According to PBE, the (110) surface of zinc-blende InP (F-43m) (12.6 Å film) has an E_vac − E_CBM of 4.19 eV. In the lab, it shows an electron affinity of 4.4 eV ((110) face, derived from the photoelectric threshold).

According to HSE06+D3(BJ), the HgCd2S2Se (11-20) surface (No. 156) (4.2 Å film) has an E_vac − E_CBM of 3.63 eV.

According to rev-vdW-DF2, a (001) film of GeO2 (about 9 Å thick) has an E_vac − E_CBM of 6.78 eV.

According to PBE, the HfTiS4 (010) surface (No. 7) (17.9 Å film) has an E_vac − E_CBM of 5.43 eV.

According to HSE06, substitutional Bi on the Se site (next to 1 Mo and 2 W) in a sheet of WMoS2Se2 (1 in 12) (remark: doubtful) has an E_vac − E_CBM of 5.48 eV.

According to HSE06@PBE, the (010) surface of Cd2ZnS2Se (Imm2) (8.3 Å film) has an E_vac − E_CBM of 4.07 eV.

At the LDA level, a free-standing 2D crystal of WSeTe (No. 186) (2 layers) (remark: doubtful) shows an E_vac − E_CBM of 3.29 eV.

At the HSE06 level, the (100) surface of Si3GeSn2 (Imm2) (6.2 Å film, hydrogen-capped) shows an E_vac − E_CBM of 3.27 eV.

At the r2SCAN+rVV10 level, a free-standing 2D crystal of monoclinic As2Se3 (3 layers) shows an E_vac − E_CBM of 3.84 eV.

According to HSE06+D3(BJ), a sheet of BiSb3O2S4 (remark: doubtful) has an E_vac − E_CBM of 3.38 eV.

At the PBEsol level, the CaMgO4 (001) surface (No. 14) (5.2 Å film) shows an E_vac − E_CBM of 1.54 eV.

At the PBE level, the (100) surface of rutile TiO2 (P42/mnm) (4.6 Å film) shows an E_vac − E_CBM of 4.69 eV. Measurements on TiO2 (rutile, P42/mnm) find an electron affinity of 4 eV (single crystal, derived from Au barrier height, assuming effective mass 9 m0, Au Schottky barrier).

According to HSE06@PBE, the PbSiC2 (11-20) surface (No. 160) (6.8 Å film) (remark: doubtful: the step to a band edge, which was taken from another method's bands, may not hold here) has an E_vac − E_CBM of 3.58 eV.

According to PBE, the Bi2O2S (100) surface (No. 139) (7.6 Å film) has an E_vac − E_CBM of 3.22 eV.

At the PBEsol level, the Al5As4Sb (11-20) surface (No. 160) (6.1 Å film) shows an E_vac − E_CBM of 5.11 eV.

According to HSE06, the KO3Br (11-20) surface (No. 160) (18.1 Å film) has an E_vac − E_CBM of 1.73 eV.